DFT results

## ScMgIn (P6_3/mmc, no. 194)
r²SCAN results
cell volume per atom: 22.2 Å3/atom

## C20H18N8NiS4 (P-1, no. 2)
r2SCAN+rVV10 results
cell volume per atom: 11.1 Å3/atom

## C10H6CuN4O4 (P21/c)
r2SCAN+rVV10 results
cell volume per atom: 9.8 Å3/atom

## Ca2Pd4GeSi (P-3m1, no. 164)
r²SCAN results
cell volume per atom: 19.3 Å3/atom

## URuAl (P-62m, no. 189)
r²SCAN results
cell volume per atom: 18.4 Å3/atom

## C10H8CdCl2I2N2 (P2_1/c, no. 14)
r2SCAN+rVV10 results
cell volume per atom: 14.8 Å3/atom

## Pd2Ag5 (C2/m, no. 12)
r²SCAN results
cell volume per atom: 16.5 Å3/atom

## Y6TiBi2 (P-62m, no. 189)
r2SCAN+rVV10 results
cell volume per atom: 29.4 Å3/atom

## SrPdO2 (Cmcm, no. 63)
r²SCAN results
cell volume per atom: 15.8 Å3/atom

## InUI6 (C2/m, no. 12)
r2SCAN+rVV10 results
cell volume per atom: 41.7 Å3/atom

## Rb2Pu3OsO12 (P-1, no. 2)
r2SCAN+U results
cell volume per atom: 15.6 Å3/atom

## CsYTe2 (R-3m, no. 166)
r2SCAN+rVV10 results
cell volume per atom: 38.9 Å3/atom

## K2NpTaO6 (Fm-3m, no. 225)
r2SCAN+U results
cell volume per atom: 14.2 Å3/atom

## CaIrIn4 (Pmma, no. 51)
r²SCAN results
cell volume per atom: 23.2 Å3/atom

## Zr4AsN2S (P-6m2, no. 187)
r²SCAN results
cell volume per atom: 15.4 Å3/atom

## PbS (P6_3/m, no. 176)
r2SCAN+rVV10 results
cell volume per atom: 29.3 Å3/atom
experimental value: PbS (Fm-3m): volume 25.86 Å³/atom (120 K, diffraction)

## Ta2VPt (P4_2/mmc, no. 131)
r²SCAN results
cell volume per atom: 16.4 Å3/atom

## Cs2(O2)Br (C2/m, no. 12)
r2SCAN+rVV10 results
cell volume per atom: 32.6 Å3/atom

## BaInCrF6 (P3m1, no. 156)
r2SCAN+U results
cell volume per atom: 14.9 Å3/atom

## SrCrF6 (Fm-3m)
r2SCAN+U results
cell volume per atom: 19.0 Å3/atom
experimental value: SrCrF6 (R-3m): volume 12.52 Å³/atom (diffraction)

## HfGe2 (P6_222, no. 180)
r²SCAN results
cell volume per atom: 17.6 Å3/atom
experimental value: HfGe2 (Cmcm): volume 18.03 Å³/atom (diffraction)

## Sr5Pd2Bi5 (C2/m, no. 12)
r2SCAN+rVV10 results
cell volume per atom: 31.6 Å3/atom

## Rb2SrPuBr6 (P2_1/c, no. 14)
r2SCAN+U results
cell volume per atom: 38.6 Å3/atom

## Pb3Y2Sn3S12 (Pmc2_1, no. 26)
r²SCAN results
cell volume per atom: 23.2 Å3/atom